First-principles data

Q: What does r2SCAN meta-GGA give for tetragonal Mo$_{4}$Ga$_{20}$Te (I4/m, #87)?
A: The atomic volume is 17.8 Å^3/atom.

Task: estimate the r2SCAN meta-GGA result for tetragonal Ti$_{2}$NiPd$_{9}$ (P4/mmm, #123).
Answer: ⟨V$_{Bader}$⟩(Ti) 9.5 Å³, ⟨V$_{Bader}$⟩(Ni) 11.7 Å³ and ⟨V$_{Bader}$⟩(Pd) 16.1 Å³

Q: What does r2SCAN meta-GGA give for Pd2Ag3Au2 (C2/m)?
A: The atomic volume is 16.6 Å^3/atom.

Q: What does r2SCAN+rVV10 shifted to the HSE06 gap give for trigonal TlHgScBr$_{6}$ (P312, #149)?
A: The direct absorption edge (α = 1 μm⁻¹) is 2.90 eV, the theoretical onset–gap separation (E$_{onset}$ − E$_{gap}$) is 0.21 eV, the direct absorption edge (α = 10 μm⁻¹) is 3.76 eV, the absorption coefficient at 589 nm from direct transitions is 0.00 per μm and the ideal solar cell efficiency for a 0.5 μm thick absorber with direct absorption only is 5.2 %.

Task: estimate the r2SCAN meta-GGA result for TbBi2O4I (P4/mmm).
Answer: nearest-neighbour Bi–O distance 2.24 angstrom, nearest-neighbour Tb–O distance 2.40 angstrom and nearest-neighbour Bi–I distance 3.65 angstrom

Task: estimate the r2SCAN + SOC result for trigonal Hg$_{3}$ZrSe$_{2}$Cl$_{6}$ (P$\bar{3}$m1, #164).
Answer: SOC-induced valence-band spin splitting 0.00 meV, spin-splitting coefficient α$_{VB}$ 0.00 eV Å, spin splitting of the conduction band 0.00 meV and coefficient α of the linear-in-k spin splitting in the conduction band 0.00 eV Å

Task: estimate the r2SCAN meta-GGA result for WGaAl4 (P6322).
Answer: formation energy -0.13 eV atom⁻¹

Q: What does r2SCAN+rVV10 give for orthorhombic KEuPSe$_{4}$ (Pnma, #62)?
A: The atomic volume is 28.7 Å^3/atom.
When it is measured, the volume is 30.28 Å³/atom (170 K, diffraction).